Computed values

crystal  space group  theory  V/N [Å^3/atom]  experiment
KZnAs  P63/mmc  r2SCAN+rVV10  25.7  volume 26.43 Å³/atom (diffraction)
CsY30N30  C2/m  r2SCAN+rVV10  15.1  -
trigonal La₄IrCu₂Si₃HCl  No. 156  GGA-PBEsol  20.4  -
trigonal Na₆Ba₂SrTe₆  No. 164  r2SCAN+rVV10  35.2  -
Fe7Co4Ga  P4/mmm  r²SCAN  11.7  -
tetragonal AlTi₃₆N₄₀  No. 81  r²SCAN  9.7  -
trigonal NiIr₁₁PtCdSn₁₂Bi₂  No. 156  r²SCAN  20.2  -
tetragonal KPt₂Hg₄  No. 123  r²SCAN  24.6  -
KCa7InSn6Te7O42  P3  r2SCAN+rVV10  13.5  -
hexagonal KLiNb₂O₄  No. 194  r²SCAN  11.0  -
tetragonal RhCu₃H  No. 123  r²SCAN  10.3  -
orthorhombic BaFeN₂  No. 64  r²SCAN  15.8  -
orthorhombic Y₅Si₄  No. 62  DFT-LDA  22.0  -
tolovkite (IrSbS)  -  r2SCAN+rVV10  18.5  IrSbS (Pca21): volume 18.23 Å³/atom (diffraction)
tetragonal Mn₃Al₂Sn  No. 123  r²SCAN  15.5  -
triclinic GdTi₁₆Ge₁₅O₄₈  No. 1  r2SCAN+U+rVV10  13.4  -
AuTaN2  P42/mcm  r²SCAN  16.4  -
rhombohedral Mg₃Sc₄N₆  No. 166  r²SCAN  11.7  -
orthorhombic Ge₇As₅  No. 55  r²SCAN  29.5  -
rhombohedral Mg₇Si₆PoF₄₂  No. 148  r²SCAN  11.6  -
hexagonal Ni₆HgIn  No. 187  r2SCAN+rVV10  12.6  -
monoclinic Ba₆Pb₂Ti₃SnO₁₈  No. 8  r²SCAN  14.1  -
tetragonal lithium aluminum oxide  No. 122  PBE0  10.1  LiAlO2 (P41212): volume 10.52 Å³/atom (diffraction)
orthorhombic KTi₆Ru₆Al₂Bi₂  No. 38  r²SCAN  19.3  -